{"compound": "Sc2Se3", "space_group": "C2/m", "method": "DFT (LDA)", "remark": "doubtful: the gap is so narrow that the bands may be inverted", "hole effective mass (harmonic mean over directions) [m_0]": 0.274}
{"compound": "AlZnTa2", "space_group": "Amm2", "system": "ε_biax = +1% in the (001) plane", "method": "BEEF-vdW", "theoretical Eg [eV]": 0.00}
{"compound": "ordered Ba0.5Ca0.5Ga2O4", "space_group": "Imm2", "method": "DFT-r2SCAN", "lowest zone-centre optic mode frequency (negative when imaginary) [cm-1]": 81.18, "average ε∞": 3.317, "directionally averaged long-wavelength refractive index": 1.821}
{"compound": "InCsCl2", "space_group": "R-3m", "method": "DFT (LDA)", "cell volume per atom [Å3/atom]": 33.8}
{"compound": "Ti2Nb2CN2", "space_group": "Imm2", "method": "DFT-PBEsol", "bulk elastic modulus [GPa]": 261}
{"compound": "RbCs2SbF6", "space_group": "R3", "method": "DFT-r2SCAN", "highest Γ-point phonon frequency of the simulation cell [cm-1]": 460.3, "formation energy referenced to the R3 phases of Rb3SbF6 and Cs3SbF6 [meV atom⁻¹]": -4.891}
{"compound": "GaInZnS4", "space_group": "I-4", "method": "r2SCAN+D4", "theoretical minimum direct energy gap [eV]": 2.242}
{"compound": "Cr5Ti", "space_group": "C2/m", "method": "DFT-r2SCAN", "cell volume per atom [Å3/atom]": 12.0}
{"compound": "In2ScYN4", "space_group": "Pmm2", "system": "under uniaxial strain of -2% in the [001] direction", "method": "DD-RSH-CAM", "theoretical Eg [eV]": 2.53}
{"compound": "P", "space_group": "Amm2", "system": "+1% biaxial strain in the (001) plane", "method": "rev-vdW-DF2", "theoretical Eg [eV]": 0.52, "experiment": "unstrained P (black phosphorus (orthorhombic), Cmce): band gap = 0.33 eV (4.4 K, scanning tunneling spectroscopy)"}
{"compound": "Ca4Au4AsP3", "space_group": "Fmm2", "method": "r2SCAN+SOC", "theoretical Eg [eV]": 0.00}
{"compound": "AgCa2As", "space_group": "Fm-3m", "method": "DFT-PBEsol", "cell volume per atom [Å3/atom]": 23.2}
{"compound": "Ta2Nb2AsN3", "space_group": "Pmm2", "system": "+1.6% biaxial strain in the (001) plane, other dimensions held", "method": "DFT-r2SCAN", "lowest zone-centre optic mode frequency (negative when imaginary) [cm-1]": 83.09}
{"compound": "AuSrSF", "space_group": "P4/nmm", "method": "DFT-PBEsol", "conduction-band effective mass [m_0]": 0.23}
{"compound": "HgNi2FeN", "space_group": "P4/mmm", "system": "at the lattice parameters of FeNi2ZnN", "method": "PBEsol+SOC", "magnetization M [Bohr magnetons per atom]": 0.38}
{"compound": "ordered Hg0.75Zn0.25Se0.25S0.25Te0.5", "space_group": "Amm2", "method": "OFR2", "cell volume per atom [Å3/atom]": 29.1}
{"compound": "GaCuI4", "space_group": "I-4", "method": "DFT-r2SCAN", "lowest zone-centre optic mode frequency (negative when imaginary) [cm-1]": 38.66}
{"compound": "Ga5In2P4As3", "space_group": "Cm", "method": "HSEsol", "theoretical minimum direct energy gap [eV]": 1.583, "hole effective mass (harmonic mean over directions) [m_0]": 0.205}
{"compound": "ordered In0.5Ga0.5N", "space_group": "R-3m", "system": "ε_biax = -0.8% in the (10-10) plane", "method": "N12", "E_strained − E_unstrained [meV atom⁻¹]": 1.496, "average in-plane stress (σxx + σyy)/2 (tensile > 0) [GPa]": -2.680}
{"compound": "PdCs2H2", "space_group": "I4/mmm", "method": "DFT-HSE06", "cell volume per atom [Å3/atom]": 27.9}
{"compound": "CdAu2SiS3Te", "space_group": "Cm", "method": "DFT-HSE06", "unit-cell edge length a [Å]": 8.438, "b [Å]": 7.960, "c lattice constant [Å]": 7.146, "mass per unit volume [g/cc]": 6.431, "average distance from each atom to its closest neighbor [Å]": 2.303, "lattice angle β of the conventional cell [°]": 125.3}
{"compound": "L12 InNi3", "system": "under uniaxial strain of +2.4% in the [001] direction, other dimensions fixed", "method": "DFT-PBEsol", "lowest zone-centre optic mode frequency (negative when imaginary) [cm-1]": 120.7}
{"compound": "WSc2B6", "space_group": "P6/mmm", "method": "PET-OMAD-S (machine-learned potential)", "Voigt–Reuss–Hill shear modulus [GPa]": 210.7, "E_Hill [GPa]": 480.3, "elastic constant C11 [GPa]": 556.7, "elastic constant C12 [GPa]": 31.91, "elastic constant C13 [GPa]": 125.0, "elastic constant C33 [GPa]": 342.3}
{"compound": "Al5Ni4Ta", "space_group": "P4/mmm", "method": "SevenNet-0 (machine-learned potential)", "elastic constant C44 [GPa]": 60.46, "VRH Poisson's ratio": 0.414, "polycrystalline longitudinal sound velocity [km s⁻¹]": 5.638, "aggregate shear-wave velocity VS [km s⁻¹]": 2.164, "ΘD (elastic) [K]": 310.9}
{"compound": "spinel Ga2CuO4", "space_group": "Fd-3m", "method": "PET-OMat-S (machine-learned potential)", "cell volume per atom [Å3/atom]": 10.8}
{"compound": "InCu2Ca2", "space_group": "Immm", "method": "DFT-r2SCAN", "electronic density of states near the Fermi level (within about 0.2 eV) [states/eV per atom]": 0.395}
{"compound": "Nb2TaSe6H3", "space_group": "Cm", "method": "PBEsol+DMFT", "maximum long-time d-shell magnetic moment in the paramagnetic phase [μB]": 0.000, "largest equal-time local magnetic moment of any d shell [μB]": 1.664}
{"compound": "ScZrLa2Ge2", "space_group": "Immm", "system": "under 4 GPa", "method": "DFT-r2SCAN", "remark": "without LO-TO splitting", "ω_max(Γ) [cm-1]": 252}
{"compound": "PbSnSi2O8", "space_group": "P2/m", "method": "DFT-PBEsol", "bulk elastic modulus [GPa]": 221}
{"compound": "Ni3MnS4", "space_group": "P-43m", "method": "DFT-PBEsol", "bulk elastic modulus [GPa]": 76}
{"compound": "Hf2S", "space_group": "P63/mmc", "method": "DFT-PBEsol", "bulk elastic modulus [GPa]": 145}
{"compound": "Tl2ZnSiP4", "space_group": "I-42m", "method": "B3LYP+SOC", "bulk elastic modulus [GPa]": 63}